Simulation summary

| compound | space group | case | experiment | theory | remark | result |
|---|---|---|---|---|---|---|
| ZnTe | P6₃mc | (0001) plane strained biaxially by +1% | unstrained ZnTe (F-43m): volume = 28.22 Å³/atom (diffraction) | LDA | - | volume per atom 28.3 Å^3/atom |
| Al₆NiCu₂Ru₃ | Cmmm | -1.2% axial strain in the [010] direction | - | PBEsol | - | density of electronic states g(E) within roughly 0.4 eV on either side of the Fermi level 0.305 states/eV per atom; strain energy 1.719 meV/atom; tension-positive uniaxial stress -3.497 GPa |
| Co₄Rb₂O₇ | C2/m | - | - | PBE+U | - | highest spin moment of any atom 2.880 μ_B |
| ZnLiPO₄ | I4̄ | -1% axial strain in the [001] direction | - | PBE | - | harmonic mean of the directional hole effective masses 2.829 mₑ |
| NbSe2 | - | sheet, -2.4% uniaxial strain in its plane, at right angles to a shortest lattice vector | - | GFN1-xTB (tight binding) | - | density of electronic states g(E) within roughly 0.2 eV on either side of the Fermi level 1.593 states/eV per atom; strain energy 0.067 meV/atom; 2D uniaxial stress σ (positive in tension) 0.125 N/m |
| PbSb | P6̄m2 | lattice parameters set to PbBi values | - | PBEsol | without LO-TO splitting | highest optical phonon frequency at Γ 48 cm⁻¹ |
| PtSiCSn | R3m | - | - | rev-vdW-DF2 | - | frequency of the lowest Γ-point optical mode (negative values denote imaginary frequencies) 88.42 cm⁻¹ |
| V₃WSi₂Ge₂ | Pm | - | - | vdW-DF-cx | - | density of electronic states g(E) within roughly 0.2 eV on either side of the Fermi level 0.648 states/eV per atom |
| CrGe2Se3 | Immm | - | - | PBEsol | - | theoretical density 5.952 g/cm3; mean nearest-neighbour (NN) spacing 2.672 Å; lattice constant a 3.849 Å; b lattice parameter 5.456 Å; c-axis lattice parameter 11.54 Å; ⟨dNN⟩ (Cr site, 6-fold coordination) 2.654 Å |
| NbTaC₂ | P3̄m1 | - | - | SevenNet-0 (machine-learned potential) | - | K0 282 GPa |
| Ge₃Si₃N₈ | Pm | under biaxial strain of +1.5% in the (100) plane, other dimensions fixed | - | PBEsol | - | average electron effective mass 0.36 mₑ |
| orthorhombic SnS | Pnma | under biaxial strain of +2.4% in the (100) plane, other dimensions fixed | unstrained SnS (Pnma): band gap = 1.08 eV (300 K, optical absorption) | r2SCAN | - | calculated band gap 1.44 eV |
| YB₃O₆ | Ibam | - | - | PBEsol | - | calculated direct band gap 5.282 eV |
| V₂ZrHfS₈ | P2/m | FM state | - | LDA | doubtful: it includes the strain energy of another functional's geometry | E_f -1.29 eV/atom |
| SnBr₄ | P2₁/c | - | - | r²SCAN+D3(BJ) | - | average electron effective mass 0.73 mₑ |
| C15 V₂Hf | Fd3̄m | - | volume = 16.54 Å³/atom (diffraction) | LDA | - | volume per atom 15.2 Å^3/atom |